Calculated properties

ordered In₀.₈Ga₀.₂P₀.₂As₀.₈ in R3m, uniaxially strained by +1.2% along [0001] by PET-OMat-S (machine-learned potential) => volume 28.0 Å³/atom
TiC3O8 in C2 by MACE-MPA-0 (machine-learned potential) => volume 9.5 Å³/atom
GaN in Fmm2, pressure: 1.5 GPa by GFN1-xTB (tight binding) => volume 13.6 Å³/atom; vs experiment: GaN (P63mc) at ambient pressure: volume = 11.52 Å³/atom (diffraction)
theta-TaN in P-6m2, ε_biax = -3% in the (0001) plane by PBEsol => volume 10.1 Å³/atom; vs experiment: unstrained TaN (P-6m2): volume = 10.78 Å³/atom (diffraction)
CoPt₂NiSi₄ in Pm, uniaxially strained by -1% along [001] by PBEsol => volume 13.1 Å³/atom
AuIn₄ in Ccce by PBEsol => volume 24.0 Å³/atom
ordered LuTa₀.₅Nb₀.₅O₄ in Immm, uniaxially strained by +1.2% along [001] by PET-OMAD-S (machine-learned potential) => volume 13.0 Å³/atom
GdNiSb in F-43m by MACE-MPA-0 (machine-learned potential) => volume 22.0 Å³/atom